Relaxed structures from a DFT study of interstitial Pt in ZnS (F-43m)

They can include metastable forms and reference structures, such as a clean host or a free molecule. Learned potentials proposed many of the starting structures, and made any amorphous part.

A periodic cell (PtS64Zn64), relaxed in r2SCAN with forces of up to 0.12 eV/Å left:
129
Lattice="-10.7802 0 10.7802 0 10.7802 10.7802 -10.7802 10.7802 0" pbc="T T T"
Zn -5.333 5.304 0.028
Zn -2.69 -0.001 2.691
Zn -5.38 2.702 2.691
Zn -8.088 10.781 2.692
S -4.032 4.044 4.034
S -6.735 6.728 4.034
S -9.431 9.424 4.034
S -12.124 12.125 4.04
Zn -5.341 0.08 5.342
Zn -0.025 5.308 5.333
Zn -8.096 13.374 5.334
Zn -8.085 2.703 5.383
Zn -2.69 2.702 5.381
Zn -5.386 5.389 5.386
Zn -8.083 8.078 5.382
Zn -10.788 10.755 5.375
S -6.734 4.042 6.735
S -9.431 6.734 6.735
S -4.034 6.728 6.736
S -12.131 9.423 6.732
S -6.729 9.418 6.73
S -9.439 12.086 6.731
S -14.795 12.151 6.737
S -12.123 14.799 6.748
Zn -16.127 8.15 8.012
Zn -8.09 0.056 8.09
Zn -10.786 2.705 8.081
Zn -5.384 2.702 8.084
Zn -13.471 5.393 8.077
Zn -8.084 5.389 8.084
Zn -10.783 8.079 8.083
Zn -5.382 8.078 8.083
Zn -8.083 10.749 8.082
Zn -13.473 10.779 8.077
Zn -2.693 10.781 8.089
Zn -10.837 13.381 8.065
Zn -5.336 13.376 8.096
Zn -8.117 15.558 8.1
Zn -13.47 16.172 8.088
S -9.434 4.043 9.434
S -12.131 6.731 9.431
S -6.734 6.733 9.432
S -9.435 9.42 9.436
S -4.034 9.424 9.432
S -14.798 9.468 9.425
S -17.508 12.15 9.443
S -12.149 12.092 9.449
S -6.731 12.087 9.44
S -14.815 14.824 9.434
S -12.121 17.518 9.432
S -9.533 14.636 9.533
Zn -10.798 0.048 10.797
Zn -13.467 2.694 10.784
Zn -8.083 2.704 10.785
Zn -10.781 5.392 10.781
Zn -13.489 8.089 10.769
Zn -8.083 8.079 10.784
Zn -18.893 8.152 10.811
Zn -16.164 10.785 10.78
Zn -10.79 10.757 10.79
Zn -5.376 10.756 10.789
Zn -8.065 13.381 10.838
Zn -13.475 13.475 10.783
Zn -16.164 16.174 10.781
Zn -10.788 16.186 10.786
Zn -13.469 18.863 10.782
S -12.13 4.043 12.131
S -14.812 6.725 12.132
S -9.43 6.731 12.132
S -12.133 9.414 12.133
S -6.733 9.424 12.132
S -20.21 12.14 12.139
S -14.815 12.133 12.131
S -4.039 12.125 12.125
S -17.509 14.825 12.128
S -12.129 14.824 12.129
S -6.747 14.798 12.126
S -14.814 17.517 12.129
S -9.432 17.518 12.119
S -12.124 20.217 12.125
S -17.507 9.473 12.158
S -9.447 12.091 12.151
Zn -10.784 2.694 13.467
Zn -13.472 5.404 13.473
Zn -8.078 5.393 13.471
Zn -16.172 8.083 13.46
Zn -10.77 8.089 13.488
Zn -13.472 10.78 13.473
Zn -8.077 10.778 13.476
Zn -16.164 13.476 13.474
Zn -10.783 13.476 13.475
Zn -13.48 16.164 13.48
Zn -8.088 16.173 13.468
Zn -16.161 18.861 13.473
Zn -10.781 18.863 13.468
S -12.128 6.727 14.815
S -14.811 9.413 14.81
S -9.427 9.466 14.802
S -17.497 12.088 14.796
S -12.131 12.134 14.816
S -6.735 12.152 14.797
S -20.188 14.788 14.811
S -14.829 14.824 14.829
S -9.434 14.825 14.815
S -17.507 17.512 14.814
S -12.127 17.516 14.812
S -14.816 20.217 14.817
Zn -8.018 8.148 16.134
Zn -13.463 8.084 16.171
Zn -16.154 10.755 16.154
Zn -10.781 10.787 16.164
Zn -13.475 13.477 16.164
Zn -16.191 16.176 16.189
Zn -10.781 16.174 16.164
Zn -13.472 18.86 16.159
S -20.461 17.725 17.285
S -17.441 14.623 17.439
S -12.158 9.472 17.506
S -14.797 12.089 17.497
S -9.443 12.15 17.508
S -12.128 14.826 17.509
S -14.812 17.51 17.503
S -17.483 20.352 17.482
Pt -18.644 17.865 18.661
Zn -10.817 8.154 18.892
S -12.139 12.141 20.21
S -14.811 14.787 20.188
S -20.235 20.287 20.234
S -17.265 17.734 20.474

A periodic cell (PtS64Zn64, charge +1, atomic moments summing to 0.8 μB), relaxed in r2SCAN:
129
Lattice="-10.7802 0 10.7802 0 10.7802 10.7802 -10.7802 10.7802 0" pbc="T T T"
Zn -2.691 2.696 0.008
Zn -5.303 5.289 0.052
Zn -8.135 8.195 0.085
Zn -2.69 0 2.691
Zn -5.381 2.698 2.691
Zn -0.007 2.696 2.692
Zn -8.08 5.396 2.689
Zn -2.696 5.386 2.696
Zn -5.392 8.08 2.695
Zn -8.099 10.781 2.699
S -4.042 4.042 4.044
S -6.736 6.732 4.035
S -9.433 9.418 4.038
S -12.124 12.123 4.044
Zn -5.331 0.077 5.332
Zn -0.052 5.288 5.302
Zn -8.104 13.366 5.33
Zn -8.087 2.713 5.387
Zn -2.69 2.698 5.382
Zn -10.777 5.389 5.387
Zn -5.389 5.394 5.39
Zn -8.085 8.076 5.389
Zn -2.694 8.08 5.393
Zn -10.794 10.748 5.381
Zn -5.379 10.751 5.38
S -6.733 4.045 6.735
S -9.434 6.732 6.736
S -4.033 6.732 6.737
S -12.136 9.412 6.738
S -6.731 9.418 6.733
S -14.806 12.147 6.744
S -9.44 12.085 6.733
S -12.115 14.805 6.747
Zn -16.092 8.166 8.006
Zn -8.098 0.068 8.099
Zn -10.783 2.712 8.083
Zn -5.386 2.713 8.088
Zn -13.466 5.39 8.08
Zn -8.084 5.392 8.085
Zn -2.688 5.396 8.081
Zn -10.781 8.074 8.085
Zn -5.388 8.076 8.085
Zn -0.085 8.194 8.136
Zn -8.084 10.744 8.084
Zn -13.475 10.772 8.074
Zn -2.699 10.781 8.1
Zn -10.837 13.375 8.065
Zn -5.329 13.366 8.106
Zn -8.088 15.502 8.082
S -9.433 4.046 9.435
S -12.136 6.73 9.433
S -6.734 6.732 9.435
S -14.818 9.444 9.438
S -9.434 9.415 9.436
S -4.037 9.418 9.434
S -17.507 12.145 9.443
S -6.731 12.085 9.442
S -14.806 14.831 9.429
S -12.117 17.521 9.43
S -12.154 12.088 9.455
S -9.52 14.652 9.523
Zn -10.804 0.052 10.805
Zn -8.082 2.711 10.784
Zn -10.779 5.393 10.779
Zn -5.386 5.39 10.777
Zn -13.475 8.075 10.778
Zn -8.085 8.074 10.781
Zn -10.786 10.749 10.787
Zn -5.381 10.748 10.795
Zn -16.166 10.801 10.789
Zn -8.062 13.373 10.839
Zn -13.475 13.484 10.785
Zn -10.779 16.198 10.781
Zn -13.472 18.863 10.787
S -12.127 4.045 12.128
S -14.818 6.726 12.132
S -9.432 6.73 12.137
S -12.135 9.411 12.136
S -6.737 9.412 12.138
S -20.208 12.144 12.137
S -14.81 12.131 12.131
S -4.043 12.123 12.125
S -17.51 14.827 12.133
S -12.115 14.832 12.117
S -6.745 14.805 12.117
S -14.813 17.508 12.125
S -9.428 17.521 12.119
S -12.124 20.214 12.125
S -17.5 9.471 12.159
S -9.453 12.088 12.156
Zn -8.079 5.39 13.467
Zn -10.777 8.075 13.476
Zn -13.475 10.776 13.476
Zn -8.073 10.772 13.476
Zn -16.162 13.481 13.473
Zn -10.784 13.484 13.476
Zn -13.473 16.163 13.474
Zn -16.153 18.854 13.467
Zn -10.786 18.863 13.473
S -12.131 6.726 14.818
S -14.812 9.409 14.813
S -9.437 9.444 14.82
S -17.493 12.09 14.795
S -12.13 12.131 14.812
S -6.743 12.147 14.807
S -20.186 14.795 14.816
S -14.826 14.829 14.828
S -9.427 14.83 14.808
S -17.507 17.509 14.82
S -12.123 17.507 14.815
S -14.814 20.208 14.816
Zn -8.005 8.166 16.093
Zn -10.787 10.8 16.167
Zn -13.472 13.481 16.162
Zn -16.177 16.177 16.178
Zn -13.466 18.854 16.154
S -20.45 17.691 17.349
S -17.424 14.62 17.426
S -12.158 9.471 17.501
S -14.794 12.09 17.494
S -9.441 12.145 17.508
S -12.132 14.826 17.512
S -14.819 17.509 17.508
S -17.487 20.332 17.488
Pt -18.609 17.858 18.609
S -12.136 12.145 20.21
S -14.816 14.795 20.188
S -20.234 20.279 20.235
S -17.348 17.692 20.451

A periodic cell (PtS27Zn27, charge +2), relaxed in r2SCAN:
55
Lattice="-8.0852 0 8.0852 0 8.0852 8.0852 -8.0852 8.0852 0" pbc="T T T"
Zn -2.677 2.671 0.025
Zn -0.06 0.117 0.058
Zn -5.326 5.286 0.106
Zn -2.643 0.12 2.646
Zn -5.364 2.746 2.688
Zn -0.032 2.655 2.655
Zn -8.069 5.391 2.718
Zn -2.697 5.369 2.701
Zn -5.392 8.053 2.717
S -4.035 4.038 4.063
S -6.734 6.718 4.056
S -9.415 9.433 4.077
Zn -5.402 0.462 5.386
Zn -8.1 2.744 5.42
Zn -2.692 2.715 5.382
Zn -10.688 5.287 5.448
Zn -0.187 5.318 5.415
Zn -5.389 5.392 5.399
Zn -8.074 8.058 5.398
Zn -2.711 8.071 5.405
Zn -5.352 10.698 5.428
S -9.422 6.708 6.739
S -6.743 9.403 6.748
S -6.725 4.033 6.75
S -4.039 6.719 6.75
S -12.058 9.451 6.803
S -9.454 12.064 6.802
Zn -5.405 2.705 8.086
Zn -8.085 5.372 8.083
Zn -2.7 5.408 8.088
Zn -10.754 8.014 8.117
Zn -5.385 8.075 8.075
Zn -8.068 10.721 8.127
S -9.425 4.028 9.44
S -6.736 6.718 9.413
S -9.424 9.372 9.447
S -4.065 9.43 9.437
S -12.072 12.051 9.408
S -9.429 14.814 9.446
S -12.126 6.71 9.456
S -14.794 9.424 9.45
S -6.76 12.097 9.458
Zn -5.351 5.335 10.586
Zn -8.07 8.03 10.802
Zn -10.747 10.718 10.803
S -11.936 14.67 12.022
S -9.456 6.718 12.137
S -12.121 9.394 12.127
S -6.808 9.533 12.061
S -14.799 12.051 12.143
S -9.413 12.093 12.107
Pt -13.911 14.259 13.064
S -9.434 9.428 14.808
S -12.107 12.069 14.85
S -14.908 14.695 15.03

A periodic cell (PtS27Zn27, charge +2), relaxed in r2SCAN with forces of up to 0.11 eV/Å left:
55
Lattice="-8.0852 0 8.0852 0 8.0852 8.0852 -8.0852 8.0852 0" pbc="T T T"
Zn -5.384 5.382 0.017
Zn -5.385 2.708 2.705
Zn -8.061 5.38 2.7
Zn -2.715 5.397 2.705
Zn -0.229 2.733 2.769
Zn -5.328 8.005 2.753
S -4.026 4.034 4.053
S -6.732 6.72 4.055
S -9.454 9.376 4.085
Zn -2.69 2.714 5.388
Zn -5.373 5.391 5.376
Zn -8.05 8.059 5.417
Zn -2.672 8.092 5.423
Zn -0.091 5.554 5.489
Zn -5.328 10.72 5.482
S -6.736 4.045 6.702
S -9.413 6.701 6.726
S -4.056 6.752 6.735
S -12.064 9.357 6.697
S -6.744 9.424 6.758
S -9.432 12.135 6.755
Zn -5.289 2.71 7.831
Zn -0.044 8.086 8.046
Zn -8.072 5.362 8.082
Zn -2.644 5.541 8.053
Zn -10.73 8.036 8.092
Zn -5.366 8.132 8.087
Zn -8.059 10.797 8.105
Zn -2.706 10.778 8.088
S -11.926 12.018 9.332
S -9.466 4.06 9.422
S -12.111 6.727 9.425
S -6.788 6.803 9.383
S -9.402 9.407 9.404
S -4.037 9.441 9.448
S -6.724 12.125 9.442
S -14.78 9.359 9.466
S -9.398 14.848 9.467
Pt -13.89 11.388 10.312
Zn -8.092 8.13 10.793
Zn -2.715 8.099 10.765
Zn -10.671 10.704 10.822
Zn -5.543 5.732 10.895
S -9.442 6.756 12.115
S -6.723 9.425 12.13
S -9.409 12.116 12.124
S -12.089 9.405 12.156
S -12.089 14.811 12.163
S -14.873 12.092 12.294
Zn -5.395 8.094 13.461
Zn -8.074 10.775 13.457
Zn -10.749 13.425 13.491
S -9.421 9.453 14.829
S -12.119 12.127 14.84
S -14.794 14.849 14.856

A periodic cell (PtS27Zn27, charge +2), relaxed in r2SCAN:
55
Lattice="-8.0852 0 8.0852 0 8.0852 8.0852 -8.0852 8.0852 0" pbc="T T T"
Zn -5.377 2.695 2.692
Zn -0.019 2.655 2.661
Zn -2.68 5.366 2.687
Zn -2.855 0.295 2.801
Zn -7.867 5.241 2.826
S -4.017 4.005 4.035
S -6.668 6.738 4.074
S -9.398 9.382 4.064
Zn -5.435 0.094 5.441
Zn -8.026 2.639 5.42
Zn -5.365 5.356 5.356
Zn -0.017 5.383 5.39
Zn -8.063 8.018 5.419
Zn -5.393 10.718 5.433
Zn -10.744 10.769 5.352
S -6.712 4.041 6.731
S -9.454 6.694 6.715
S -4.092 6.763 6.685
S -12.07 9.417 6.729
S -9.391 12.049 6.732
S -6.759 9.379 6.759
Zn -2.821 5.259 7.715
Zn -7.893 0.157 7.954
Zn -5.382 2.696 7.998
Zn -8.133 5.349 8.062
Zn -13.418 5.355 8.09
Zn -10.768 8.033 8.098
Zn -5.435 8.037 8.104
Zn -8.071 10.715 8.13
S -9.436 3.992 9.428
S -12.113 6.702 9.438
S -6.808 6.7 9.415
S -9.453 9.399 9.444
S -4.095 9.446 9.372
S -14.707 9.473 9.443
S -6.689 12.072 9.402
S -8.922 14.864 9.48
S -12.145 12.137 9.626
Pt -10.808 14.062 10.118
Zn -5.718 5.287 10.813
Zn -13.411 8.065 10.792
Zn -8.12 8.057 10.785
Zn -10.722 10.708 10.868
S -12.167 14.577 12.027
S -9.43 6.699 12.138
S -6.716 9.39 12.095
S -12.116 9.409 12.164
S -14.921 12 12.213
S -9.348 12.059 12.178
Zn -10.753 8.069 13.453
Zn -10.75 13.383 13.507
S -9.414 9.401 14.816
S -12.125 12.074 14.818
S -14.752 14.779 14.783
Zn -10.762 10.77 16.149

A periodic cell (PtS27Zn27), relaxed in r2SCAN:
55
Lattice="-8.0852 0 8.0852 0 8.0852 8.0852 -8.0852 8.0852 0" pbc="T T T"
Zn -2.684 5.214 2.622
Zn -5.593 8.117 2.639
S -4.038 3.98 4.021
S -6.789 6.722 4.023
S -9.427 9.404 4.005
Zn -5.344 5.431 5.309
Zn -8.034 2.702 5.352
Zn -8.12 8.057 5.375
Zn -10.773 10.742 5.36
Zn -5.469 10.781 5.406
Zn -8.054 13.398 5.407
Zn -2.648 8.092 5.488
S -6.693 4.06 6.685
S -9.432 6.697 6.706
S -4.026 6.712 6.737
S -12.116 9.413 6.698
S -6.747 9.378 6.715
S -9.439 12.088 6.713
Zn -5.36 2.707 8.021
Zn -8.047 5.395 8.034
Zn -10.775 8.063 8.037
Zn -8.088 10.75 8.039
Zn -5.497 13.331 7.986
Zn -5.377 8.063 8.065
Zn -10.766 13.456 8.069
S -12.208 6.646 9.151
S -9.395 4.01 9.364
S -6.712 6.71 9.407
S -9.402 9.423 9.378
S -4.026 9.407 9.398
S -14.845 9.475 9.366
S -12.111 12.103 9.4
S -6.763 12.065 9.419
S -9.411 14.807 9.394
Zn -8.048 8.083 10.745
Zn -2.686 8.061 10.745
Zn -5.377 10.747 10.747
Zn -10.743 10.785 10.744
Zn -8.089 13.46 10.747
Zn -8.098 2.692 10.757
Zn -13.454 13.455 10.752
Pt -11.35 7.557 11.097
S -6.705 9.415 12.1
S -14.821 12.103 12.088
S -9.398 12.113 12.104
S -12.116 14.798 12.102
S -9.279 6.753 12.193
S -12.067 9.576 12.21
Zn -10.774 13.445 13.44
Zn -13.463 16.149 13.45
S -9.372 9.454 14.824
S -12.129 12.082 14.776
S -14.82 14.788 14.785
Zn -10.78 10.765 16.129
Zn -16.147 16.149 16.135

A periodic cell (PtS27Zn27, charge +2), relaxed in HSE06 with forces of up to 0.13 eV/Å left:
55
Lattice="-8.0852 0 8.0852 0 8.0852 8.0852 -8.0852 8.0852 0" pbc="T T T"
Zn -2.623 0.281 2.625
Zn -5.454 7.826 2.634
Zn -5.411 2.762 2.679
Zn -2.672 5.324 2.676
S -4.042 4.037 4.045
S -6.825 6.601 4.061
S -9.339 9.56 4.062
Zn -8.087 8.082 5.333
Zn -2.676 2.76 5.41
Zn -5.414 5.324 5.413
Zn -10.793 5.84 5.388
Zn -5.396 10.341 5.396
Zn -5.465 0.28 5.463
Zn -2.627 7.822 5.459
S -6.772 3.995 6.772
S -4.058 6.597 6.826
S -9.38 6.81 6.795
S -6.79 9.338 6.798
S -12.11 9.561 6.831
S -9.399 12.158 6.772
Zn -8.085 0.005 8.087
Zn -8.087 5.361 8.086
Zn -10.844 8.082 8.087
Zn -5.327 8.081 8.089
Zn -8.085 10.796 8.089
Zn -13.523 10.803 8.201
Zn -10.729 13.46 8.191
S -4.06 9.564 9.344
S -9.398 3.994 9.404
S -12.111 6.599 9.351
S -6.791 6.81 9.381
S -9.378 9.338 9.382
S -6.769 12.161 9.404
S -14.786 9.348 9.471
S -9.469 14.896 9.469
S -12.113 12.114 9.699
Zn -16.05 10.804 10.738
Zn -8.192 13.464 10.731
Zn -5.374 5.838 10.78
Zn -8.084 8.08 10.844
Zn -10.777 10.343 10.777
S -9.343 6.598 12.116
S -12.124 9.017 12.133
S -6.832 9.562 12.114
S -14.555 12.112 12.146
Pt -12.129 12.133 12.131
S -9.699 12.119 12.116
S -12.13 15.25 12.127
Zn -8.209 10.806 13.52
Zn -16.06 13.458 13.527
S -12.14 12.118 14.562
S -9.468 9.35 14.791
S -14.788 14.895 14.79
Zn -10.735 10.805 16.056
Zn -13.525 13.462 16.067

A periodic cell (PtS27Zn27, charge +1, net moment 1 μB), relaxed in HSE06:
55
Lattice="-8.0852 0 8.0852 0 8.0852 8.0852 -8.0852 8.0852 0" pbc="T T T"
Zn -2.61 2.613 0.035
Zn -5.439 5.498 0.065
Zn -2.641 0.07 2.648
Zn -0.035 2.612 2.606
Zn -5.382 2.727 2.687
Zn -5.412 8.022 2.66
S -4.031 4.047 4.035
S -6.741 6.713 4.04
S -9.407 9.443 4.055
Zn -10.689 5.487 5.309
Zn -5.389 0.09 5.391
Zn -8.071 2.723 5.38
Zn -2.683 2.727 5.383
Zn -5.384 5.381 5.386
Zn -0.063 5.5 5.442
Zn -8.125 8.019 5.365
Zn -2.659 8.023 5.415
Zn -5.411 10.151 5.398
S -6.736 4.049 6.74
S -4.035 6.712 6.746
S -12.104 9.467 6.738
S -9.412 12.14 6.732
S -9.439 6.742 6.763
S -6.829 9.283 6.837
Zn -8.085 0.037 8.087
Zn -5.377 2.723 8.072
Zn -8.079 5.386 8.084
Zn -5.359 8.019 8.13
Zn -10.778 8.129 8.091
Zn -8.094 10.82 8.097
Zn -10.754 13.476 8.088
S -9.431 4.037 9.431
S -6.757 6.741 9.446
S -12.095 6.759 9.439
S -14.785 9.426 9.419
S -4.049 9.442 9.415
S -9.432 9.464 9.436
S -12.109 12.133 9.426
S -6.728 12.14 9.417
S -9.418 14.837 9.422
Zn -5.3 5.488 10.694
Zn -10.779 5.396 10.781
Zn -8.089 8.129 10.781
Zn -10.786 10.808 10.788
Zn -8.085 13.476 10.757
S -15.042 12.307 11.953
S -9.436 6.76 12.099
S -12.046 9.278 12.05
S -6.735 9.467 12.109
S -9.423 12.134 12.114
S -12.096 14.94 12.102
Pt -13.237 12.515 13.235
S -9.416 9.426 14.79
S -14.819 14.897 14.823
S -11.953 12.306 15.042

A periodic cell (PtS27Zn27), relaxed in HSE06:
55
Lattice="-8.0852 0 8.0852 0 8.0852 8.0852 -8.0852 8.0852 0" pbc="T T T"
Zn -2.632 2.634 0.014
Zn -0.004 2.638 2.643
Zn -2.65 0.073 2.655
Zn -5.381 2.721 2.682
Zn -5.401 8.026 2.659
S -4.03 4.05 4.034
S -6.741 6.71 4.032
S -9.404 9.441 4.053
Zn -10.739 5.463 5.317
Zn -5.393 0.076 5.392
Zn -8.081 2.725 5.378
Zn -2.68 2.72 5.382
Zn -5.386 5.383 5.387
Zn -8.116 8.029 5.367
Zn -2.658 8.027 5.403
Zn -5.427 10.227 5.415
S -6.739 4.049 6.741
S -4.029 6.711 6.744
S -9.425 6.755 6.743
S -12.106 9.464 6.742
S -9.413 12.135 6.734
S -6.83 9.288 6.836
Zn -8.086 0.04 8.09
Zn -5.377 2.723 8.08
Zn -13.502 5.447 8.096
Zn -8.089 5.404 8.089
Zn -5.362 8.029 8.122
Zn -10.774 8.104 8.086
Zn -8.102 10.803 8.101
Zn -10.754 13.47 8.089
S -9.415 4.028 9.428
S -12.108 6.752 9.437
S -6.742 6.753 9.431
S -14.789 9.427 9.425
S -4.046 9.442 9.411
S -9.446 9.455 9.446
S -12.109 12.136 9.428
S -6.731 12.132 9.412
S -9.421 14.839 9.425
Zn -5.319 5.46 10.747
Zn -10.764 5.394 10.762
Zn -8.087 8.106 10.774
Zn -10.805 10.803 10.806
Zn -8.085 13.468 10.753
S -15.049 12.334 11.899
S -9.437 6.751 12.108
S -12.065 9.28 12.067
S -6.742 9.466 12.108
S -9.424 12.137 12.108
S -12.099 14.961 12.1
Pt -13.247 12.529 13.273
Zn -8.102 5.452 13.502
S -9.42 9.425 14.792
S -14.831 14.897 14.832
S -11.874 12.34 15.071

A periodic cell (PtS27Zn27, charge +4), relaxed in HSE06:
55
Lattice="-8.0852 0 8.0852 0 8.0852 8.0852 -8.0852 8.0852 0" pbc="T T T"
Zn -2.641 2.644 0.023
Zn -8.083 8.086 0.002
Zn -5.465 5.466 0.056
Zn -2.622 0.048 2.623
Zn -0.027 2.643 2.64
Zn -8.034 5.466 2.623
Zn -5.452 8.067 2.635
Zn -5.37 2.709 2.717
Zn -2.712 5.371 2.716
S -4.043 4.036 4.047
S -6.723 6.727 4.05
S -9.435 9.435 4.054
Zn -8.086 8.078 5.325
Zn -8.063 2.64 5.448
Zn -2.713 2.71 5.372
Zn -5.373 5.373 5.375
Zn -2.639 8.077 5.448
Zn -5.463 0.047 5.465
Zn -0.053 5.463 5.463
Zn -10.579 5.607 5.591
Zn -5.611 10.584 5.61
S -6.728 4.039 6.728
S -4.043 6.728 6.723
S -12.117 9.436 6.735
S -9.439 12.106 6.736
S -6.837 9.307 6.845
S -9.322 6.827 6.853
Zn -2.625 5.465 8.037
Zn -5.45 2.639 8.058
Zn -8.084 5.305 8.088
Zn -10.851 8.079 8.087
Zn -5.316 8.078 8.088
Zn -8.086 10.826 8.088
S -6.846 6.831 9.326
S -9.329 9.307 9.335
S -9.443 4.04 9.444
S -14.836 9.425 9.424
S -4.05 9.437 9.439
S -6.732 12.105 9.442
S -9.422 14.828 9.423
S -12.122 6.725 9.452
S -12.114 12.116 9.61
Zn -5.588 5.606 10.583
Zn -10.561 10.583 10.563
Zn -8.084 8.078 10.855
S -9.449 6.727 12.128
S -6.732 9.437 12.122
S -12.132 9.599 12.126
S -14.648 12.12 12.144
Pt -12.124 12.116 12.131
S -9.601 12.122 12.116
S -12.127 14.645 12.134
S -12.143 12.125 14.652
S -9.42 9.422 14.84
S -14.834 14.824 14.834

A periodic cell (PtS27Zn27, charge +3, net moment 1 μB), relaxed in HSE06:
55
Lattice="-8.0852 0 8.0852 0 8.0852 8.0852 -8.0852 8.0852 0" pbc="T T T"
Zn -5.386 2.762 2.72
Zn -5.333 7.969 2.77
Zn -8.199 10.478 2.826
S -4.024 4.073 4.08
S -6.745 6.682 4.097
S -9.51 9.342 4.147
Zn -2.692 2.75 5.412
Zn -5.325 5.445 5.444
Zn -0.062 5.444 5.384
Zn -8.017 8.096 5.415
Zn -8.13 2.699 5.462
S -9.51 6.831 6.678
S -12.039 9.339 6.68
S -6.756 9.521 6.717
S -9.448 12.159 6.748
S -4.056 6.809 6.775
S -6.717 4.049 6.972
Zn -2.73 5.446 8.048
Zn -8.173 5.735 8.016
Zn -5.328 8.273 8.044
Zn -13.346 10.49 7.992
Zn -10.732 2.696 8.055
Zn -8.086 10.848 8.105
Zn -5.385 13.448 8.102
Zn -8.136 16.057 8.054
Zn -10.774 8.093 8.174
S -12.091 6.679 9.444
S -6.741 6.918 9.45
S -9.474 9.521 9.436
S -12.338 12.139 9.445
S -9.216 4.048 9.47
Pt -6.732 4.045 9.457
S -14.814 9.32 9.455
S -3.998 9.52 9.474
S -6.736 12.144 9.457
S -9.464 14.771 9.467
Zn -2.699 8.099 10.739
Zn -8.091 13.451 10.807
Zn -10.744 5.442 10.865
Zn -5.317 5.755 10.894
Zn -8.146 8.272 10.862
Zn -10.829 10.783 10.852
S -14.835 12.138 11.939
S -9.413 6.806 12.135
S -12.141 9.402 12.136
S -6.717 9.518 12.193
S -9.443 12.118 12.162
S -12.047 14.916 12.23
Zn -13.428 10.785 13.444
Zn -10.777 8.112 13.497
Zn -5.452 8.099 13.496
Zn -10.78 13.432 13.496
S -12.114 12.118 14.833
S -14.809 14.77 14.813
S -9.414 9.401 14.86

A periodic cell (PtS27Zn27, charge +2, net moment 2 μB), relaxed in HSE06:
55
Lattice="-8.0852 0 8.0852 0 8.0852 8.0852 -8.0852 8.0852 0" pbc="T T T"
Zn -2.674 2.673 0.024
Zn -0.107 0.109 0.077
Zn -5.314 5.319 0.114
Zn -2.623 0.108 2.594
Zn -0.098 2.628 2.6
Zn -5.377 2.723 2.699
Zn -8.06 5.386 2.725
Zn -2.723 5.372 2.701
Zn -5.386 8.061 2.726
S -4.035 4.027 4.061
S -6.726 6.72 4.059
S -9.424 9.421 4.07
Zn -5.378 0.298 5.416
Zn -8.085 2.724 5.407
Zn -2.7 2.699 5.389
Zn -5.384 5.382 5.399
Zn -0.292 5.375 5.412
Zn -8.059 8.06 5.399
Zn -2.724 8.08 5.408
Zn -10.67 5.318 5.471
Zn -5.312 10.671 5.473
S -6.722 4.028 6.749
S -4.036 6.715 6.749
S -9.41 6.74 6.757
S -12.068 9.438 6.802
S -6.743 9.407 6.755
S -9.442 12.067 6.796
Zn -5.396 2.699 8.085
Zn -8.084 5.371 8.062
Zn -2.701 5.393 8.083
Zn -10.737 8.051 8.134
Zn -5.375 8.081 8.061
Zn -8.049 10.741 8.13
S -9.439 4.052 9.432
S -6.762 6.753 9.389
S -14.8 9.42 9.446
S -4.064 9.433 9.429
S -12.074 12.068 9.427
S -9.427 14.793 9.443
S -12.115 6.739 9.459
S -9.408 9.406 9.461
S -6.742 12.114 9.456
Zn -5.373 5.374 10.491
Zn -8.069 8.068 10.799
Zn -10.74 10.74 10.82
S -9.478 6.753 12.107
S -12.115 9.408 12.128
S -6.762 9.474 12.108
S -9.415 12.113 12.127
S -14.798 11.992 12.159
S -11.996 14.798 12.155
Pt -13.94 13.941 13.012
S -9.441 9.433 14.804
S -12.093 12.092 14.862
S -14.801 14.798 14.957

A periodic cell (PtS27Zn27, charge +4), relaxed in DD-RSH-CAM with forces of up to 0.11 eV/Å left:
55
Lattice="-8.0852 0 8.0852 0 8.0852 8.0852 -8.0852 8.0852 0" pbc="T T T"
Zn 0.001 0.002 0.001
Zn -2.645 2.647 0.021
Zn -5.461 5.46 0.05
Zn -2.628 0.041 2.629
Zn -0.024 2.645 2.644
Zn -8.04 5.459 2.627
Zn -5.448 8.071 2.639
Zn -5.371 2.707 2.718
Zn -2.712 5.372 2.716
S -4.042 4.037 4.047
S -6.723 6.726 4.048
S -9.436 9.436 4.054
Zn -8.087 8.077 5.323
Zn -8.065 2.644 5.444
Zn -2.714 2.708 5.372
Zn -5.373 5.374 5.375
Zn -2.643 8.079 5.444
Zn -5.457 0.039 5.459
Zn -0.046 5.457 5.46
Zn -10.57 5.614 5.601
Zn -5.618 10.575 5.617
S -6.726 4.04 6.726
S -4.043 6.727 6.723
S -12.118 9.437 6.734
S -9.439 12.106 6.734
S -9.312 6.837 6.863
S -6.844 9.299 6.853
Zn -2.628 5.459 8.041
Zn -5.445 2.642 8.061
Zn -8.084 5.3 8.089
Zn -10.854 8.077 8.087
Zn -5.313 8.077 8.089
Zn -8.085 10.827 8.088
S -6.857 6.841 9.315
S -9.322 9.299 9.327
S -9.445 4.041 9.447
S -14.834 9.427 9.425
S -4.049 9.438 9.441
S -6.731 12.105 9.444
S -9.423 14.827 9.424
S -12.124 6.725 9.452
S -12.114 12.119 9.625
Zn -5.597 5.614 10.573
Zn -10.555 10.574 10.556
Zn -8.083 8.077 10.858
S -9.449 6.727 12.129
S -6.731 9.437 12.123
S -12.131 9.62 12.127
S -14.632 12.122 12.144
Pt -12.125 12.119 12.131
S -9.619 12.125 12.116
S -12.126 14.63 12.133
S -12.143 12.127 14.636
S -9.422 9.425 14.837
S -14.832 14.825 14.834
